DFT results

When LiK2BiCl6 (#146) is calculated with PET-MAD-S 1.6 (machine-learned potential) (remark: doubtful), the mean atomic volume is 27.6 Å^3/atom.
We ran GGA-PBEsol on HfTiMnCo (P4mm) and found that its DOS within ~0.2 eV of E_F is 0.582 states/eV per atom, its mean carrier speed at the Fermi energy is 2.715 10⁵ m/s, its Hill shear modulus is 73.59 GPa, its Young's modulus (Voigt–Reuss–Hill average) is 195.3 GPa, its elastic modulus C11 is 335.1 GPa and its elastic modulus C12 is 117.9 GPa.
We ran HSE on ordered Cd0.5Zn0.5Se (#122) and found that its a-axis lattice constant is 5.939 Å, its c-axis lattice parameter is 11.74 Å, its calculated density is 5.383 g cm⁻³, its average nearest-neighbor distance is 2.521 Å and its Cd–neighbour distance averaged over the 4 closest atoms is 2.654 Å.
When WZ AlAs (-2.4% strain applied along the [0001] axis) is calculated with PBEsol on HSE06 bands with spin–orbit coupling (remark: doubtful), the μ_p (∥ stress, 300 K) is 481.1 cm2/V·s and the mean transverse hole mobility μ_h (⊥ loading axis, T = 300 K) is 153.2 cm2/V·s. As measured, unstrained AlAs (F-43m) has a hole mobility of 105 cm²/(V s) (300 K).
We ran r²SCAN on MgHgZn2TeSe3 (Cm) and found that its average electron effective mass is 0.13 m_e.
We ran MVS on ordered Ca0.25Sr0.75S (#123) (+3% biaxial strain in (100), no Poisson relaxation) and found that its calculated min. direct gap is 3.170 eV.
We ran r²SCAN on Hf5AlN4 (#87) (pressure: 6 GPa) and found that its a-axis lattice constant is 7.389 Å, its c-axis lattice parameter is 4.698 Å, its calculated density is 12.63 g cm⁻³, its average nearest-neighbor distance is 2.225 Å and its ⟨d⟩ from the Al site to its 6 NNs is 2.454 Å.
When YAu3B2 (#191) is calculated with PET-OMat-S (machine-learned potential) (remark: without LO-TO splitting), the highest phonon wavenumber at q = 0 (without LO–TO splitting) is 446 cm^-1.
When NiWO4 (P2/c) (+1.5% biaxial strain in the (010) plane, other dimensions held) is calculated with r²SCAN (remark: not the ground state; without LO-TO splitting), the highest phonon wavenumber at q = 0 (without LO–TO splitting) is 858 cm^-1. Measurements on unstrained NiWO4 (wolframite, monoclinic P2/c) find a highest zone-centre phonon of 890 cm⁻¹ (powder, Raman spectroscopy).
We ran r²SCAN+SOC on HfPd (#129) and found that its formation energy from the elements is -0.64 eV atom⁻¹. In experiments on HfPd (Cmcm), the formation enthalpy is -134.8 kJ/mol, or -0.6986 eV/atom (high-temperature mixing calorimetry at 1400 K).
When Sc3Ru3BP2 (P-62m) is calculated with TM (remark: doubtful: it includes the strain energy of another functional's geometry), the formation energy from the elements is -1.10 eV atom⁻¹.
When Hg3STe2 (#44) is calculated with BEEF-vdW, the Hill shear modulus is 11.19 GPa, the Young's modulus (Voigt–Reuss–Hill average) is 30.12 GPa, the Poisson's ratio from the Hill-averaged bulk and shear moduli is 0.346, the longitudinal wave speed c_L in a polycrystal is 2.586 km/s, the isotropic aggregate V_S is 1.254 km/s and the θ_D^el is 128.8 K.